First-principles data

formula & symmetry & case & method & result & observed \\
\hline
3R-moly disulfide & R3m & - & r2SCAN+rVV10 & formation energy of a surface S vacancy 0.90 eV & - \\
Mg8O7(O2) & R-3m & - & r2SCAN meta-GGA & calculated VBM–CBM gap 4.11 eV & - \\
SrZr2O5 & Pnma & - & HSE06 hybrid DFT & min[E$_{CB2}$(k) − E$_{CB1}$(k)] for k near the CBM (HSE06, up to 5 eV) 0.00 eV & - \\
tetragonal FLa$_{15}$Ni$_{20}$O$_{10}$P$_{20}$ & I4 & without spin polarization & r2SCAN meta-GGA & calculated VBM–CBM gap 0.00 eV & - \\
ZrNbC2 & R-3m & (10-14) surface & RPA, on RPBE's structures & RPA adsorption energy of CO -0.09 eV & - \\
HfNb2Mo & Immm & (013) surface & r2SCAN meta-GGA & E$_{surf}$ 2.36 J m-2 & - \\
orthorhombic hafnium platinum silicide (HfPtSi) & Pnma & - & DFT (PBEsol) & rigidity modulus 111 GPa; Young's modulus 282 GPa & - \\
monoclinic Ho$_4$Mg$_3$Ni$_2$ intermetallic & P2/m & - & r2SCAN meta-GGA & atomic volume 23.4 Å3/atom & - \\
orthorhombic lead zirconium titanium oxide (Pb$_3$ZrTi$_2$O$_9$) & Pmm2 & - & r2SCAN+U & mass density 7.74 g/cm3; energy relative to competing phases 22 meV/atom & - \\
trigonal yttrium carbide (Y$_3$C$_2$) & P$\bar{3}$m1 & - & rev-vdW-DF2 & mass density 4.71 g/cm3; energy relative to competing phases 11 meV/atom; total DOS at the Fermi energy 0.45 per eV per atom & - \\
orthorhombic magnesium hafnium nitride (MgHf$_3$N$_4$) & Cmmm & - & r2SCAN meta-GGA & net spin moment 0.00 μB per atom & - \\
Tl3GeTe3 & P-1 & (11-1) surface & r2SCAN+rVV10 & E$_{surf}$ 0.33 J m-2 & - \\
rhombohedral BiSb$_3$Te$_6$ & R3m & - & HSE06 hybrid DFT & calculated VBM–CBM gap 0.59 eV & BiSb3Te6 (alloy, R-3m): band gap 0.17 eV (FTIR absorption edge) \\
BiNi2SbO6 & P-1 & - & r2SCAN+U+rVV10 & mass density 7.87 g/cm3; energy relative to competing phases 76 meV/atom & - \\
trigonal Ba$_3$Fe$_3$Ge$_2$NbO$_{14}$ & P321 & - & HSE06 hybrid DFT & formation energy -2.34 eV/atom & - \\
rhombohedral Ce$_2$Co$_3$Ru intermetallic & R$\bar{3}$m & - & r2SCAN meta-GGA & atomic volume 16.1 Å3/atom & - \\